RuNiAl2 (space group P4/mmm), +2.4% uniaxial strain along [001] | LDA | a-axis lattice constant 2.928 Å | cell parameter along the c axis 5.759 Å | crystallographic density D_x 7.190 g cm⁻³ | mean distance to the closest neighbouring atom 2.517 Å | min. Ni–1NN distance 2.513 Å | longest Ni–neighbour distance in the first coordination sphere 2.928 Å
YTaSe2Te2 (space group P-6m2) | PBE+D3(BJ) | a-axis lattice constant 3.842 Å | cell parameter along the c axis 12.28 Å | crystallographic density D_x 7.222 g cm⁻³ | mean distance to the closest neighbouring atom 2.811 Å
Ti2Pt2GeSi (space group R3m), +1% biaxial strain in the (11-20) plane | PBEsol | a-axis lattice constant 4.178 Å | cell parameter along the c axis 20.59 Å | crystallographic density D_x 9.477 g cm⁻³ | mean distance to the closest neighbouring atom 2.536 Å | min. Pt–1NN distance 2.520 Å | longest Pt–neighbour distance in the first coordination sphere 2.615 Å
Li2MnCl4 (space group Fmmm), +1.5% biaxial strain in the (001) plane | PBE | a-axis lattice constant 7.374 Å | lattice constant b 7.376 Å | cell parameter along the c axis 10.33 Å | crystallographic density D_x 2.489 g cm⁻³ | mean distance to the closest neighbouring atom 2.520 Å | min. Li–1NN distance 2.583 Å
ZnFeNiO4 (space group Imma), +0.5% biaxial strain in the (100) plane | PBE | a-axis lattice constant 5.776 Å | lattice constant b 5.856 Å | cell parameter along the c axis 8.405 Å | crystallographic density D_x 5.700 g cm⁻³ | mean distance to the closest neighbouring atom 1.926 Å | min. Ni–1NN distance 1.978 Å
BaZrPt4 (space group F-43m) | PBEsol | a-axis lattice constant 7.674 Å | crystallographic density D_x 14.83 g cm⁻³ | mean distance to the closest neighbouring atom 2.864 Å
ScAlO3 (space group C2/m), +0.8% biaxial strain in the (001) plane | PBEsol | a-axis lattice constant 12.70 Å | lattice constant b 3.141 Å | cell parameter along the c axis 5.816 Å | crystallographic density D_x 3.511 g cm⁻³ | mean distance to the closest neighbouring atom 1.833 Å | min. Sc–1NN distance 2.035 Å [measured: unstrained ScAlO3 (perovskite, Pnma): density 4.28 g/cm³]
alpha-cristobalite SiO2 (space group P43212) | PBEsol | a-axis lattice constant 5.014 Å | crystallographic density D_x 2.276 g cm⁻³ | mean distance to the closest neighbouring atom 1.630 Å | minimum distance from Si to any other atom 1.630 Å [measured: a = 4.971, c = 6.928 Å (α-cristobalite, 296 K), density 2.26 g/cm³ (cristobalite, X-ray density, phase in fly ash sintered at 1200 C, X-ray diffraction)]
GaAlN2 (space group P3m1), +1% biaxial strain in the (0001) plane | PBE | a-axis lattice constant 3.205 Å | cell parameter along the c axis 20.44 Å | crystallographic density D_x 4.557 g cm⁻³ | mean distance to the closest neighbouring atom 1.933 Å | min. Al–1NN distance 1.909 Å | longest Al–neighbour distance in the first coordination sphere 1.937 Å
MgSn5O6 (space group P4mm) | r2SCAN+D3(BJ) | a-axis lattice constant 3.820 Å | cell parameter along the c axis 14.23 Å | crystallographic density D_x 5.710 g cm⁻³ | mean distance to the closest neighbouring atom 2.154 Å | min. Mg–1NN distance 1.962 Å | longest Mg–neighbour distance in the first coordination sphere 1.962 Å
YGa2AlN4 (space group Pm), -1.6% biaxial strain in the (001) plane | PBEsol | a-axis lattice constant 5.116 Å | lattice constant b 3.253 Å | cell parameter along the c axis 5.938 Å | crystallographic density D_x 5.233 g cm⁻³ | mean distance to the closest neighbouring atom 1.932 Å | min. Y–1NN distance 2.131 Å
AlB5P6 (space group Amm2) | PBE+D3(BJ) | a-axis lattice constant 6.831 Å | lattice constant b 3.280 Å | cell parameter along the c axis 17.50 Å | crystallographic density D_x 2.261 g cm⁻³ | mean distance to the closest neighbouring atom 1.882 Å | min. B–1NN distance 1.787 Å
KLaZr2O6 (space group Pmma), -1.5% biaxial strain in the (001) plane | PBE | a-axis lattice constant 5.752 Å | lattice constant b 8.212 Å | cell parameter along the c axis 5.900 Å | crystallographic density D_x 5.440 g cm⁻³ | mean distance to the closest neighbouring atom 2.177 Å | min. O–1NN distance 2.045 Å
ordered WS0.75Se1.25 (space group P3m1) | r2SCAN+D3(BJ) | a-axis lattice constant 3.248 Å | cell parameter along the c axis 25.66 Å | crystallographic density D_x 8.687 g cm⁻³ | mean distance to the closest neighbouring atom 2.479 Å | min. S–1NN distance 2.415 Å | longest S–neighbour distance in the first coordination sphere 2.423 Å
GaInNSb (space group P3m1), at 0.5 GPa | rVV10 | a-axis lattice constant 3.303 Å | cell parameter along the c axis 26.53 Å | crystallographic density D_x 6.364 g cm⁻³ | mean distance to the closest neighbouring atom 2.446 Å | min. Sb–1NN distance 2.744 Å | longest Sb–neighbour distance in the first coordination sphere 3.767 Å
Sr3Mn4Al4 (space group I-43m) | PBE | a-axis lattice constant 7.914 Å
Ga2Al2N3As (space group Pm) | PBEsol | a-axis lattice constant 5.454 Å | lattice constant b 3.329 Å | cell parameter along the c axis 5.886 Å | crystallographic density D_x 4.822 g cm⁻³ | mean distance to the closest neighbouring atom 1.983 Å | lattice parameter β (conventional cell) 90.03 deg
Nd2ZnTiO6 (space group P4/mmm) | PBEsol | a-axis lattice constant 3.844 Å | cell parameter along the c axis 7.878 Å | crystallographic density D_x 7.100 g cm⁻³ | mean distance to the closest neighbouring atom 2.057 Å
α-Ti3Au (space group Pm-3m) | PBEsol | a-axis lattice constant 4.019 Å | crystallographic density D_x 8.713 g cm⁻³ | mean distance to the closest neighbouring atom 2.842 Å [measured: a = 4.147 Å (diffraction)]
Mg2ZnO3 (space group I4/mmm), -1.6% biaxial strain in the (001) plane | PBEsol | a-axis lattice constant 2.948 Å | cell parameter along the c axis 12.84 Å | crystallographic density D_x 4.819 g cm⁻³ | mean distance to the closest neighbouring atom 2.085 Å | min. Mg–1NN distance 2.085 Å | longest Mg–neighbour distance in the first coordination sphere 2.130 Å
TiVO4 (space group Cmmm), -0.5% biaxial strain in the (010) plane | PBEsol | a-axis lattice constant 6.408 Å | lattice constant b 6.512 Å | cell parameter along the c axis 2.860 Å | crystallographic density D_x 4.530 g cm⁻³ | mean distance to the closest neighbouring atom 1.914 Å | min. Ti–1NN distance 1.921 Å
TaNbMo2 (space group C2/m) | PBEsol | a-axis lattice constant 5.574 Å | lattice constant b 8.914 Å | cell parameter along the c axis 2.800 Å | crystallographic density D_x 11.84 g cm⁻³ | mean distance to the closest neighbouring atom 2.743 Å | lattice parameter β (conventional cell) 110.1 deg
PtSeTe (space group P3m1) | PBE+D3(BJ) | a-axis lattice constant 3.923 Å | cell parameter along the c axis 4.901 Å | crystallographic density D_x 10.21 g cm⁻³ | mean distance to the closest neighbouring atom 2.610 Å
ErYAg6 (space group R-3m) | PBEsol | a-axis lattice constant 4.801 Å | cell parameter along the c axis 23.56 Å | crystallographic density D_x 9.572 g cm⁻³ | mean distance to the closest neighbouring atom 2.938 Å
YScTi2O7 (space group C2), -2% uniaxial strain along [100] | PBEsol | a-axis lattice constant 6.382 Å | lattice constant b 9.212 Å | cell parameter along the c axis 5.215 Å | crystallographic density D_x 3.764 g cm⁻³ | mean distance to the closest neighbouring atom 1.886 Å | min. Sc–1NN distance 2.066 Å
27R-SiC, +1.2% uniaxial strain along [1-100] | PBEsol | a-axis lattice constant 3.104 Å | cell parameter along the c axis 67.92 Å | crystallographic density D_x 3.196 g cm⁻³ | mean distance to the closest neighbouring atom 1.888 Å | min. Si–1NN distance 1.887 Å | longest Si–neighbour distance in the first coordination sphere 1.898 Å [measured: unstrained SiC (27R, R3m): a = 3.073, c = 67.86 Å, density 3.21 g/cm³]
PdPtCo2O4 (space group C2/m), +3% biaxial strain in the (100) plane | PBEsol | a-axis lattice constant 11.72 Å | lattice constant b 2.897 Å | cell parameter along the c axis 5.010 Å | crystallographic density D_x 9.538 g cm⁻³ | mean distance to the closest neighbouring atom 1.924 Å | min. Co–1NN distance 1.904 Å
GaB5N4P2 (space group Cm), at 0.5 GPa | PBE+D3(BJ) | a-axis lattice constant 14.66 Å | lattice constant b 2.805 Å | cell parameter along the c axis 8.881 Å | crystallographic density D_x 2.768 g cm⁻³ | mean distance to the closest neighbouring atom 1.571 Å | min. Ga–1NN distance 1.818 Å
Ba2PbTiO6 (space group Fm-3m) | PBEsol | a-axis lattice constant 8.236 Å | crystallographic density D_x 7.441 g cm⁻³ | mean distance to the closest neighbouring atom 2.170 Å
kappa-Al2O3 | r2SCAN | a-axis lattice constant 4.836 Å | lattice constant b 8.312 Å | cell parameter along the c axis 8.936 Å | crystallographic density D_x 3.771 g cm⁻³ | mean distance to the closest neighbouring atom 1.797 Å [measured: a = 4.834, b = 8.31, c = 8.935 Å (diffraction, on the paper's own axes), density 3.72 g/cm³ (κ)]
ordered NbW0.5Mo1.5 (space group Cmm2), -3% biaxial strain in the (001) plane | PBE | a-axis lattice constant 3.109 Å | lattice constant b 4.409 Å | cell parameter along the c axis 14.01 Å | crystallographic density D_x 11.37 g cm⁻³ | mean distance to the closest neighbouring atom 2.698 Å | min. W–1NN distance 2.698 Å
Cr3FeSi4 (space group R3) | PBE | a-axis lattice constant 6.477 Å | cell parameter along the c axis 7.858 Å | crystallographic density D_x 5.656 g cm⁻³ | mean distance to the closest neighbouring atom 2.306 Å | min. Si–1NN distance 2.241 Å | longest Si–neighbour distance in the first coordination sphere 2.871 Å